Calculated properties

compound; symmetry; system; theory; remark; result; measured
BaZnCd; C2/m; on the lattice of BaZnIn; r2SCAN+SOC; -; electronic DOS in a window of about ±0.2 eV centered on the Fermi energy 0.626 states/eV per atom; -
AlPSSe3; P1; -; MACE-MPA-0+D3(BJ) (machine-learned potential); -; B0 27 GPa; -
rhombohedral Si5CGe4; R3m; -2% [0001] uniaxial strain; DFT-r2SCAN; -; "a 3.790 Å; lattice constant c 45.44 Å; theoretical density 3.904 g cm⁻³; average nearest-neighbor distance 2.239 Å; shortest bond length from Ge to its first coordination sphere 2.335 Å; longest Ge bond length in the first coordination shell 2.361 Å"; -
tetragonal SnMoW; I4/mmm; at a pressure of 3 GPa; DFT-PBEsol; -; electronic DOS in a window of about ±0.2 eV centered on the Fermi energy 0.324 states/eV per atom; -
orthorhombic InBaSb; Cmc21; -; DFT-r2SCAN; -; V/N 38 Å³ per atom; -
trigonal Be2HgCdTe4; P3m1; -; GW (G₀W₀@HSE06); -; calculated min. direct gap 1.625 eV; -
MgPt5; Cmmm; -0.75% uniaxial strain along [100]; EAM (force field); without LO-TO splitting; highest-frequency Γ mode without LO–TO splitting 374 cm^-1; -
monoclinic NbGdO4; P2/c; -; DFT-PBEsol; -; lowest zone-center optical phonon frequency (negative if imaginary) 113.2 cm^-1; -
rhombohedral NbCu3Se3Te; R3m; -; PET-OMAD-S+D3(BJ) (machine-learned potential); -; "arithmetic mean of the Voigt and Reuss shear moduli 24.90 GPa; E_VRH 62.87 GPa; stiffness matrix element C11 68.42 GPa; stiffness matrix element C12 23.07 GPa; stiffness matrix element C13 34.09 GPa; stiffness matrix element C33 83.45 GPa"; -
monoclinic SnCdS2; C2/m; -; DFT-PBEsol; without LO-TO splitting; highest-frequency Γ mode without LO–TO splitting 241 cm^-1; -
orthorhombic Al3Cu2AgZrSc2; Amm2; -; DFT-r2SCAN; -; electronic DOS in a window of about ±0.2 eV centered on the Fermi energy 0.614 states/eV per atom; -
monoclinic Ti6Zr2HfCN2; Cm; -; DFT-r2SCAN; -; "Zr–neighbour distance averaged over the 2 closest atoms 2.338 Å; Hf–neighbour distance averaged over the 2 closest atoms 2.309 Å"; -
FrAu2CuS2; C2/m; -; DFT-r2SCAN; -; conduction-band effective mass 0.35 m_0; -
CdBe4Te5; I-4m2; -; DFT-PBEsol; -; "lowest zone-center optical phonon frequency (negative if imaginary) 39.68 cm^-1; ⟨ε∞⟩ 7.881; directionally averaged long-wavelength refractive index 2.807"; -
orthorhombic TaW2Si6; Fmmm; -; optB88-vdW; doubtful: it includes the strain energy of another functional's geometry; formation enthalpy -0.2 eV per atom; -
trigonal SnZrScN; P-3m1; -; DFT-PBEsol; -; "lowest zone-center optical phonon frequency (negative if imaginary) 64.99 cm^-1; phonon-limited in-plane resistivity ρab at 300 K 14.01 μΩ cm; ρph(300 K) along c 43.14 μΩ cm; dimensionless electron–phonon coupling λel-ph 0.273; conduction-electron mean free path at 300 K 9.758 nm"; -
Hg5Se4Te; R3m; -; SevenNet-0 (machine-learned potential); -; lowest zone-center optical phonon frequency (negative if imaginary) 13.85 cm^-1; -
tetragonal CdZn3Zr2Y2; I4mm; -; PET-MAD-S 1.6 (machine-learned potential); -; B0 74 GPa; -
SrGaSi; P-6m2; -; DFT-r2SCAN; -; "a 4.178 Å; lattice constant c 4.736 Å; theoretical density 4.300 g cm⁻³; average nearest-neighbor distance 2.735 Å; Sr–neighbour distance averaged over the 12 closest atoms 3.380 Å"; -
AuAlS2; P2/c; +2.25% uniaxial strain along [001]; DD-PBE0; -; calculated electronic band gap 1.5 eV; -
tetragonal ordered Hg0.75Zn0.25Se; I-42m; -; DFT-PBEsol; -; V/N 27 Å³ per atom; -
tetragonal MoTi2Zn; P4/mmm; -; PET-OMat-S (machine-learned potential); -; "arithmetic mean of the Voigt and Reuss shear moduli 30.91 GPa; E_VRH 85.51 GPa; stiffness matrix element C11 189.8 GPa; stiffness matrix element C12 110.4 GPa; stiffness matrix element C13 92.79 GPa; stiffness matrix element C33 144.5 GPa"; -
tetragonal AlBP2; P-4m2; -; DFT-r2SCAN; -; V/N 16 Å³ per atom; -
tetragonal W2TaZrGe2; P4mm; -; DFT-PBEsol; -; V/N 17 Å³ per atom; -
monoclinic K5H4F; C2/m; -; PET-MAD-S 1.6 (machine-learned potential); -; V/N 21 Å³ per atom; -
Al5As2Sb3; Imm2; -; GW (G₀W₀@r2SCAN); -; calculated min. direct gap 1.595 eV; -
monoclinic Al2GaInN4; Cm; -; DD-r2SCANH; -; calculated min. direct gap 3.526 eV; -
AuRh; P-6m2; on the lattice of IrRh; DFT-HSE06; without LO-TO splitting; highest-frequency Γ mode without LO–TO splitting 243 cm^-1; -
Ti2Pd2GeSi; R3m; +2.4% biaxial strain in the (0001) plane; DFT-HSE06; -; calculated min. direct gap 1.540 eV; -
tetragonal Zn2MgO3; I4/mmm; -; GW (G₀W₀@r2SCAN); -; calculated electronic band gap 3.6 eV; Zn2MgO3 (alloy, P63mc): band gap 3.99 eV (film, optical transmission)
tungstenite (WS2); P63/mmc; [0001], [1-100] shear strain component = +2.25%; HSE06+D3; -; "calculated min. direct gap 2.324 eV; strain energy Es 0.342 meV/atom; shear stress 0.258 GPa"; WS2 (P63/mmc): smallest direct gap 1.97 eV (roughly, as the A exciton's energy, at an unstated temperature, by spectroscopic ellipsometry, on exfoliated multilayer flakes)
tetragonal AuCuBa2O4; P4/mmm; (100) in-plane biaxial strain of -1%; DFT-r2SCAN; -; lowest zone-center optical phonon frequency (negative if imaginary) 72.61 cm^-1; -